Zr3Ge3Ta2C2 in Fmmm by r2SCAN → mean Ge–neighbor distance (2 nearest neighbors) 2.140 angstrom
La4Pt4Bi3Sb in Imm2 by r2SCAN (remark: without LO-TO splitting) → highest optical phonon frequency at Γ 190 1/cm
1T-Te2Zr in P-3m1, #164, uniaxial strain ∥ [11-20]: +1% by HSE06+D3(BJ) → electronic density of states near the Fermi level (within about 0.2 eV) 0.207 states/eV per atom, average electron speed at the Fermi level 5.185 10⁵ m/s, energy relative to the unstrained structure 0.571 meV/atom, uniaxial stress σ (positive in tension) 0.781 GPa
Al4CO4 in Cmc21, -0.5% biaxial strain in the (001) plane by MS-PBEl → energy relative to the unstrained structure 0.551 meV/atom, average in-plane normal stress (+ tensile, − compressive) -1.250 GPa
Mo2Se3Te in P-6m2, #187 by HSE06+D3(BJ) (remark: without LO-TO splitting) → highest optical phonon frequency at Γ 374 1/cm
AlCrS3 in Cmc2_1, #36 by r2SCAN+rVV10 → electron effective mass m* 1.01 m0
NiSi2Y in R-3m, #166 by PBEsol+DMFT → theoretical band gap 0.0 eV
AlN4Sc3 in I4/mmm, #139, under an applied pressure of 5 GPa by r2SCAN → lowest zone-centre optic mode frequency (negative when imaginary) 46.32 1/cm
AgCu2InS4 in I-42m, #121 by r2SCAN → theoretical density 4.830 g/cc, mean NN distance 2.325 angstrom, a-axis lattice constant 5.490 angstrom, unit cell dimension c 10.90 angstrom, mean bond length between the In site and its 4 nearest neighbours 2.480 angstrom
Al4Cu2Fe in I4/mmm, #139 by r2SCAN → lowest zone-centre optic mode frequency (negative when imaginary) 123.1 1/cm
LiNbO3-type ZnTiO3 in R3c, +1.5% biaxial strain in the (0001) plane by LDA → theoretical minimum direct band gap 2.831 eV; vs experiment: unstrained ZnTiO3 (R-3): band gap 3.06 eV
O3W in Pbcn, #60, uniaxial strain ∥ [100]: +0.5% by HSE06 (remark: without LO-TO splitting) → highest optical phonon frequency at Γ 1114 1/cm
ScTe in P4/nmm by HISS → electronic density of states near the Fermi level (within about 0.2 eV) 0.597 states/eV per atom, average electron speed at the Fermi level 3.772 10⁵ m/s
Sb2SeY3 in C2/m, #12 by PBEsol → electronic density of states near the Fermi level (within about 0.4 eV) 0.317 states/eV per atom
FeInLa2O6 in R-3, #148 by HSE06 (remark: not the ground state) → theoretical band gap 3.4 eV
Cd7MgSSe7 in P3m1, #156 by PBEsol → harmonic average of the effective mass of holes over crystal directions 0.253 m0, shear modulus (VRH average) 15.10 GPa, Hill-averaged Young's modulus 41.30 GPa, elastic stiffness coefficient c11 73.57 GPa, elastic stiffness coefficient c12 44.56 GPa
AlO6Pb2Ta in Fm-3m, #225 by HSE06 → electron effective mass m* 0.27 m0
B6W2Y in P6/mmm, #191 by PBEsol+SOC → electronic density of states near the Fermi level (within about 0.2 eV) 0.430 states/eV per atom
kesterite-type Cu2GeS4Zn by r2SCAN → a-axis lattice constant 5.307 angstrom, unit cell dimension c 10.53 angstrom, theoretical density 4.406 g/cc, mean NN distance 2.274 angstrom, mean Cu–neighbor distance (4 nearest neighbors) 2.292 angstrom; vs experiment: a = 5.343, c = 10.511 Å (295 K, neutron powder Rietveld refinement); Cu2GeS4Zn (orthorhombic, Pmn21): density 4.34 g/cm³ (experimental density)
Ca4O13Sc6 in I-43m, #217 by MACE-MPA-0 (machine-learned potential) → atomic volume 18 Å³ per atom
AuIrSc4 in P4/mmm, #123, at the lattice parameters of Ti4IrAu by r2SCAN (remark: doubtful: the run may have ended in a false, metastable or unconverged electronic or spin state) → lowest zone-centre optic mode frequency (negative when imaginary) 73.31 1/cm
rhombohedral Sb2Te3 in R-3m by r2SCAN0+SOC → theoretical band gap 0.5 eV; vs experiment: band gap 0.3 eV (tetradymite, 298 K)
S3Sc2 in R-3c, #167, biaxially strained by +0.8% in the (11-20) plane by PBEsol → atomic volume 21 Å³ per atom
BaO3Zr in P6_3/mmc, #194 by r2SCAN → atomic volume 15 Å³ per atom; vs experiment: BaO3Zr (Pm-3m): volume 14.73 Å³/atom (diffraction)